Simulation summary

[HSE06+BSE] Ba2TiSnO6 [Fm-3m]: binding energy of the lowest direct exciton = 0.736 eV, refractive index at 589 nm with excitons = 2.289
[r2SCAN+SOC] As3 La6 P1 [No. 8], +1.5% uniaxial strain along [100]: volume = 33.9 Å³/atom
[MACE-MPA-0 (machine-learned potential)] TiPtTe4 [P-3m1] (remark: doubtful: it includes the strain energy of another functional's geometry): formation energy = -0.54 eV/atom
[DFT (LDA)] chalcopyrite AgGaSe2 [I-42d] (remark: without LO-TO splitting): highest zone-center phonon = 244 cm-1 [experimental value: highest zone-centre phonon = 254.8 cm⁻¹ (Raman scattering)]
[SevenNet-l3i5 (machine-learned potential)] Cs1 S2 V1 [No. 15], -1% uniaxial strain along [010]: lowest optical phonon at the zone centre (negative if imaginary) = 33.68 cm⁻¹
[DFT-PBEsol] Ba1 Ga4 Pt3 [No. 123] (remark: without LO-TO splitting): highest zone-center phonon = 194 cm-1
[DFT-r2SCAN] chalcopyrite AgInS2 [I-42d], -3% biaxial strain in the (001) plane: strain normal to the (001) plane = 4.496 %
[r2SCAN+rVV10] Mg1 Se2 Sn1 [No. 186], +1.6% uniaxial strain along [1-100]: energy relative to the unstrained cell = 0.722 meV/atom, uniaxial stress, positive in tension = 0.517 GPa
[DFT-r2SCAN] WC-type ZrS [P-6m2], -2% biaxial strain in the (10-10) plane: lattice constant c = 3.393 Å, density = 5.853 g/cm³, mean distance to the nearest neighbour = 2.611 Å, shortest distance from S to its first shell of neighbours = 2.611 Å, longest distance from S to its first shell of neighbours = 2.629 Å, strain normal to the (10-10) plane = 1.719 % [experimental value: unstrained ZrS (P-6m2): a = 3.446, c = 3.445 Å (powder)]
[DFT-PBEsol] Au1 Cu5 In2 [No. 139]: volume = 14.4 Å³/atom
[MS2] Mg2RuPtCu4 [I4/mmm] (remark: doubtful: it includes the strain energy of another functional's geometry): formation energy = -0.09 eV/atom
[PET-OMat-S (machine-learned potential)] Ir2 Sc3 Sn3 [No. 189]: lowest optical phonon at the zone centre (negative if imaginary) = 86.53 cm⁻¹
[PET-OMAD-S (machine-learned potential)] Hf1 Nb2 Ta2 [No. 2]: highest zone-centre vibration of the computed cell = 176.2 cm⁻¹
[PET-OMAD-S (machine-learned potential)] Ge5 Si3 Sn2 [No. 160]: bulk modulus = 62 GPa
[PET-OMat-S (machine-learned potential)] Ge1 Mg1 P2 [No. 115], -1% uniaxial strain along [100]: energy relative to the unstrained cell = 0.814 meV/atom, uniaxial stress, positive in tension = -1.083 GPa
[GFN1-xTB (tight binding)] Al1 As5 B1 Ga3 [No. 44]: volume = 21.1 Å³/atom
[r2SCAN+SOC] Al1 Ge1 Zr4 [No. 97]: volume = 20.5 Å³/atom
[DFT (LDA)] As2 Ni1 [No. 15]: bulk modulus = 98 GPa
[SCAN] Ca1 Pd4 Y1 Zn2 [No. 187] (remark: doubtful: it includes the strain energy of another functional's geometry): formation energy = -0.75 eV/atom
[RPA@r2SCAN] AlSb [P63/mmc]: energy relative to the zinc blende structure = 259.1 meV/atom
[PET-OMat-S (machine-learned potential)] ScPtPd2 [P4/mmm], at 5 GPa: lowest optical phonon at the zone centre (negative if imaginary) = 127.9 cm⁻¹
[vdW-DF3-opt1] La3CuSiSe7 [P63]: volume = 24.9 Å³/atom
[DFT-PBEsol] spinel CdAl₂O₄: calculated band gap = 2.75 eV
[DFT-PBEsol] Cd1 Ga1 Sr1 Zn2 [No. 107] (remark: without LO-TO splitting): highest zone-center phonon = 189 cm-1
[DFT-PBEsol] Al6 As2 P3 Sb1 [No. 25]: lowest optical phonon at the zone centre (negative if imaginary) = 54.87 cm⁻¹
[WC] 2H-Au: density of states within about 0.2 eV of the Fermi level = 0.303 states/eV per atom, mean Fermi velocity = 12.85 10⁵ m/s
[DFT-PBEsol] Be1 S1 Te3 Zn3 [No. 160]: formation energy = -0.46 eV/atom
[rVV10] Cl4 S1 Se3 Y4 [No. 42] (remark: doubtful): electron effective mass = 0.68 m_e
[PET-OMat-S (machine-learned potential)] In2 Ir1 Mg4 Pt1 [No. 187] (remark: without LO-TO splitting): highest zone-center phonon = 293 cm-1
[DFT-r2SCAN] HfNi2Cu [I-4m2]: resistivity from phonons at 300 K (in the basal plane) = 6.290 μΩ cm, resistivity from phonons at 300 K (along c) = 12.81 μΩ cm, electron-phonon coupling constant λ = 0.131, electrons' mean free path at 300 K = 20.76 nm
[DFT-PBEsol] As1 Br5 Rb2 [No. 107]: volume = 35.6 Å³/atom
[DFT-HSE06] CuZnBi [F-43m]: calculated band gap = 0.00 eV